TaVS2Se2 (P3m1, no. 156) / vdW-DF2 / magnetic moment per atom 0.16 μ_B/atom
CaGa4O7 (C2/c, no. 15), +2% biaxial strain in the (001) plane / HSE06@PBE / theoretical minimum direct band gap 4.019 eV
BaZn2V2O8 (P-3m1, no. 164) / PBE+U / volume per atom 18.2 Å³ per atom
Na2Ti3CrO9 (C2/m, no. 12) / r²SCAN / largest on-site spin moment 2.080 Bohr magnetons
Pb2TiTaO6 (P4/mmm, no. 123) / SevenNet-0 (machine-learned potential) (remark: without LO-TO splitting) / highest phonon wavenumber at q = 0 (without LO–TO splitting) 556 cm⁻¹
MgCdTe2 (P-4m2, no. 115) / MACE-MPA-0 (machine-learned potential) / E_form -0.69 eV/atom
Ta3NbO10 (Pm, no. 6) / GGA-PBE / E_form -2.81 eV/atom
Ca2AuAgSb4 (P-4m2, no. 115) / GGA-PBEsol / E_form -0.54 eV/atom
hafnium diselenide, 2D sheet, +1.6% biaxial strain in its plane / SevenNet-0+D3(BJ) (machine-learned potential) (remark: without LO-TO splitting) / highest phonon wavenumber at q = 0 (without LO–TO splitting) 202 cm⁻¹
AuCu5I6 (P3m1, no. 156), -1% biaxial strain in the (11-20) plane / GFN1-xTB (tight binding) / strain energy 1.401 meV per atom / mean in-plane normal stress in the tension-positive convention -0.729 GPa
In2TeS (Fmmm, no. 69), -0.8% biaxial strain in the (001) plane / r²SCAN / strain energy 0.742 meV per atom / mean in-plane normal stress in the tension-positive convention -0.470 GPa
Mo4SeTe7 (P3m1, no. 156), +0.5% biaxial strain in the (0001) plane / HSE06@PBE / theoretical minimum direct band gap 1.030 eV
MgGd2Pd2 (P4/mbm, no. 127) / PBE+U / E_form -0.72 eV/atom
trigonal Te (P3121), -0.5% biaxial strain in the (0001) plane / GGA-PBEsol / volume per atom 31.6 Å³ per atom [measured: unstrained Te (P3221): volume 33.77 Å³/atom (diffraction)]
HfGe2SiO8 (Pmmm, no. 47) / GGA-PBE / E_form -2.24 eV/atom
nickel iodide, 2D sheet / PBEsol+U (remark: not the ground state) / ionization potential 5.69 eV
PtNiAl2 (Pmn21, no. 31), +1.5% biaxial strain in the (100) plane / GGA-PBE / distance from platinum to the furthest atom in its first coordination sphere 2.842 Å / relative change in the (100) interplanar spacing -1.335 %
A15 niobium-germanium (Pm-3n, no. 223) / GGA-PBEsol / N(E) within ~0.2 eV of EF 1.387 states/eV per atom
8H-silicon carbide, -1.5% uniaxial strain along [11-20] / optB88-vdW / electron band mass 0.39 m₀ [measured: unstrained SiC (phase not stated): electron mass 0.6 m_e]
TaNbTe5 (Pm, no. 6) / LDA (remark: doubtful: it includes the strain energy of another functional's geometry) / E_form 0.04 eV/atom
Cu4Zn4AsP3 (P-43m, no. 215), +3% biaxial strain in the (001) plane / GGA-PBEsol / N(E) within ~0.4 eV of EF 0.112 states/eV per atom
Y2ScAlO6 (P4/mmm, no. 123) / GGA-PBEsol / volume per atom 11.3 Å³ per atom
MnPtAgGe (F-43m, no. 216) / LDA / N(E) within ~0.2 eV of EF 0.393 states/eV per atom / Fermi velocity averaged over the Fermi surface 5.075 10⁵ m/s / spin polarization around the Fermi energy 5.28 % / largest on-site spin moment 3.547 Bohr magnetons
CdZn5Te6 (P3m1, no. 156) / Stillinger-Weber (force field) / volume per atom 29.3 Å³ per atom